Computed values

revPBE0 predicts that Mg2ZnAs2 [Ibam] (+1.5% uniaxial strain along [001]) (remark: doubtful: the gap is so narrow that the bands may be crossed or inverted) has a theoretical E_g of 0.1 eV.

PBEsol predicts that CuVO₃ (copper vanadium oxide) [Im3̄] (-2% biaxial strain in the (001) plane) has a theoretical E_g of 0.0 eV.

r²SCANh predicts that barium sulphide (BaS) [P6₃/mmc] has a theoretical E_g of 2.9 eV. As measured, BaS (Fm-3m) has a band gap of 3.78 eV.

PBEsol predicts that orthorhombic AgCNS (-2% uniaxial strain along [001]) has a theoretical E_g of 2.2 eV. When AgCNS (C2/c) is measured, the band gap is 3.4 eV (powder, nanostructure, diffuse reflectance).

SCAN gives BaPtCdGa₂ intermetallic [I4̄m2] a theoretical E_g of 0.0 eV.

r²SCAN gives VCoGe [P42/mmc] (remark: doubtful: the gap is so narrow that the bands may be crossed or inverted) a theoretical E_g of 0.0 eV.

r²SCAN+D3(BJ) gives In₆N₄PAs [P3m1] (at 4 GPa) a theoretical E_g of 0.0 eV.

DD-r²SCANH gives Rb₂SnCl₄I₂ [I4/mmm] a theoretical E_g of 3.6 eV.

r²SCAN-L predicts that MAX-phase Ta₂GaC has a theoretical E_g of 0.0 eV.

r²SCAN gives half-Heusler YNiSb a theoretical E_g of 0.4 eV.

HSE06 predicts that PtPdV6Si4 [Pm] (-1% uniaxial strain along [010]) has a theoretical E_g of 0.0 eV.

HSE06 gives Cd₃Be₂Se₅ (cadmium beryllium selenide) [Imm2] a theoretical E_g of 2.2 eV.